{"formula": "ZrNbC", "sg": "#10", "xc": "LDA", "average volume per atom [Å^3/atom]": 15}
{"formula": "FeCo7", "sg": "#35", "case": "-2% uniaxial deformation along [010]", "xc": "EAM (force field)", "average volume per atom [Å^3/atom]": 11}
{"formula": "LiLaIn6", "sg": "#123", "xc": "r2SCAN", "remark": "doubtful: the k-mesh, or the interpolation on it, may be too coarse", "average volume per atom [Å^3/atom]": 25}
{"formula": "ordered In0.5Al0.5P", "sg": "#115", "case": "(001) biaxial strain, ε = +1%", "xc": "CHGNet 0.3.0+D3(BJ) (machine-learned potential)", "average volume per atom [Å^3/atom]": 22}
{"formula": "TiVC2", "sg": "#166", "xc": "MACE-MPA-0 (machine-learned potential)", "average volume per atom [Å^3/atom]": 9}
{"formula": "ordered Sn0.5Si0.5Se2", "sg": "#5", "case": "(001) biaxial strain, ε = +1%", "xc": "MACE-MPA-0 (machine-learned potential)", "average volume per atom [Å^3/atom]": 34}
{"formula": "Cu2Se", "sg": "#224", "case": "at a pressure of 1.5 GPa", "xc": "PBEsol", "average volume per atom [Å^3/atom]": 22, "experiment": "Cu2Se (F-43m) at ambient pressure: volume 16.60 Å³/atom (diffraction)"}
{"formula": "YBaCuFeO5", "sg": "P4mm", "xc": "MACE-MPA-0 (machine-learned potential)", "remark": "doubtful: it relaxed to a cell whose proportions differ from the given one's by over 8%", "average volume per atom [Å^3/atom]": 14}
{"formula": "CsCl-type MnPt", "xc": "PBEsol", "remark": "not the ground state", "average volume per atom [Å^3/atom]": 15, "experiment": "MnPt (P4/mmm): volume 14.66 Å³/atom (diffraction)"}
{"formula": "rhombohedral Al4C3", "xc": "r2SCAN", "average volume per atom [Å^3/atom]": 11, "experiment": "volume 11.42 Å³/atom (diffraction)"}
{"formula": "V2CN", "sg": "P4/mmm", "case": "-0.8% biaxial strain in the (110) plane", "xc": "PBE", "average volume per atom [Å^3/atom]": 9}
{"formula": "Ru7Si4", "sg": "#187", "xc": "PBE", "average volume per atom [Å^3/atom]": 14}
{"formula": "Sr3HfZrO7", "sg": "#107", "xc": "PBE", "average volume per atom [Å^3/atom]": 15}
{"formula": "CsN2", "sg": "I4/mmm", "xc": "r2SCAN", "average volume per atom [Å^3/atom]": 26}
{"formula": "TaGeSi", "sg": "#153", "xc": "PBE", "average volume per atom [Å^3/atom]": 16}
{"formula": "Cu4HfS4", "sg": "#121", "xc": "PBE", "average volume per atom [Å^3/atom]": 19}
{"formula": "Nd3V4Cd3", "sg": "I-4", "xc": "PBE", "average volume per atom [Å^3/atom]": 23}
{"formula": "Hf3SnO8", "sg": "#38", "case": "-1.5% uniaxial deformation along [001]", "xc": "PET-OMat-S (machine-learned potential)", "average volume per atom [Å^3/atom]": 11}
{"formula": "Cs2RuCl6", "sg": "#225", "case": "+0.75% uniaxial deformation along [001]", "xc": "PBEsol", "average volume per atom [Å^3/atom]": 29}
{"formula": "ZnTe", "sg": "#186", "case": "(0001) biaxial strain, ε = +2%", "xc": "Stillinger-Weber (force field)", "average volume per atom [Å^3/atom]": 29, "experiment": "unstrained ZnTe (F-43m): volume 28.22 Å³/atom (diffraction)"}
{"formula": "ordered Sn0.75Ge0.25", "sg": "#12", "case": "-1.5% uniaxial deformation along [100]", "xc": "SevenNet-0 (machine-learned potential)", "remark": "doubtful: it relaxed to a cell whose proportions differ from the given one's by over 8%", "average volume per atom [Å^3/atom]": 26}
{"formula": "ReCl6", "sg": "R-3", "case": "at 2 GPa", "xc": "rev-vdW-DF2", "average volume per atom [Å^3/atom]": 22}
{"formula": "Ba3PbNb2O9", "sg": "#194", "case": "(0001) biaxial strain, ε = +1%", "xc": "PET-OMAD-S (machine-learned potential)", "average volume per atom [Å^3/atom]": 17}
{"formula": "Ba2SrTi3O9", "sg": "Cmmm", "case": "+2% biaxial strain in the (001) plane", "xc": "rigid-ion Morse (force field)", "average volume per atom [Å^3/atom]": 13}
{"formula": "RhCuAl2", "sg": "P4/mmm", "xc": "SevenNet-0 (machine-learned potential)", "remark": "doubtful: it relaxed to a cell whose proportions differ from the given one's by over 8%", "average volume per atom [Å^3/atom]": 13}
{"formula": "MgSbF5", "sg": "#14", "case": "(010) biaxial strain, ε = +0.8%", "xc": "PBE", "average volume per atom [Å^3/atom]": 15}
{"formula": "ErNiSi4", "sg": "#55", "xc": "PBE", "average volume per atom [Å^3/atom]": 17}
{"formula": "AgCoO4", "sg": "#38", "xc": "SevenNet-0 (machine-learned potential)", "remark": "doubtful: it relaxed to a cell whose proportions differ from the given one's by over 8%", "average volume per atom [Å^3/atom]": 11}
{"formula": "ZrAl", "sg": "#123", "case": "+0.8% uniaxial deformation along [001]", "xc": "vdW-DF-C09", "average volume per atom [Å^3/atom]": 19}
{"formula": "MoB2", "sg": "#194", "xc": "MACE-MPA-0 (machine-learned potential)", "average volume per atom [Å^3/atom]": 9, "experiment": "MoB2 (P6/mmm): volume 8.27 Å³/atom (diffraction)"}
{"formula": "InAl7P5As3", "sg": "Cm", "xc": "PET-OMAD-S (machine-learned potential)", "average volume per atom [Å^3/atom]": 22}
{"formula": "delta-WN", "sg": "#187", "xc": "LDA", "average volume per atom [Å^3/atom]": 10, "experiment": "volume 10.23 Å³/atom (diffraction)"}